First-principles data

Compound, Symmetry, Case, Theory, Remark, Result, experimental value
RbLi2Sb, Pmmn, "gap: own, wavelength: 589, thickness: 500", "r2SCAN with independent particles and r2SCAN's gap, at 589 nm", -, refractive index at 589 nm 3.06; birefringence at 589 nm 0.263, -
Na4HgP2, R-3m, -, HSE06, -, net moment 0.00 μB per atom, -
cubic perovskite BaNbO3, Pm-3m, -, r²SCAN, -, energy of formation -3.12 eV per atom, -
3R-copper aluminum oxide, -, -, r²SCAN, -, density-of-states mass of the electrons 0.87 mₑ; electron mass in the lightest direction 0.40 mₑ; electron mass in the heaviest direction 1.35 mₑ; electrons' distance to the next band at their edge 4.61 eV; density-of-states mass of the holes 17.53 mₑ; hole mass in the lightest direction 1.85 mₑ, "hole mass = 0.9 m_e (delafossite 3R, single crystal, in the basal plane, 300 K, ARPES)"
RePtB, R-3m, -, r²SCAN, -, volume 12.1 Å³ per atom, -
K2Ti6O13 (potassium hexatitanate), C2/m, -, HSE06, -, energy of formation -3.04 eV per atom, -
L12 MgAg3, -, -, PBEsol, -, phonon-limited resistivity at 300 K along the best direction 2.96 μΩ cm; ratio of the highest to the lowest resistivity by direction 1.00; phonon-limited resistivity at 77 K by Ziman's formula 0.56 μΩ cm; rise of the phonon-limited resistivity with temperature at 300 K 0.35 % per K; Drude lifetime of the electrons at 300 K 22.0 fs; plasma energy in PBEsol 8.67 eV, -
Ti2AuC, P63/mmc, -, anisotropic Eliashberg theory in PBEsol, -, superconducting temperature by anisotropic Eliashberg theory 1.8 K, -
CsUO3Cl, P21/m, -, r²SCAN, -, theoretical least direct gap 2.10 eV, -
WMo2O9, Amm2, -, HSE06, -, theoretical band gap 0.00 eV, -
Li2Mg2Se3, R-3m, -, HSE06+D3, -, theoretical least direct gap 3.96 eV; density 3.97 g/cm³; energy above competing phases 16 meV/atom, -
AgZn2InTe4, Pmn21, -, r2SCAN+rVV10, -, "hole mass in the heaviest direction 1.12 mₑ; holes' distance to the next band at their edge 0.05 eV; electrons' least distance to the next band, among the states near their edge 0.36 eV; holes' least distance to the next band, among the states near their edge 0.00 eV; distance from the electrons' edge to the other spin's 0.00 eV; distance from the holes' edge to the other spin's 0.00 eV", -
TlC2O2, C2/m, -, r2SCAN+rVV10, without LO-TO splitting, top optical phonon 1793 cm⁻¹, -
WMo2S6, Cm, -, HSE06, -, theoretical least direct gap 1.39 eV, -
Cd2Nb2O7 (cadmium pyroniobate), Fd-3m, -, r²SCAN, -, energy of formation -2.35 eV per atom, -
La2CBr, P63/mmc, -, r²SCAN, -, volume 25.2 Å³ per atom, -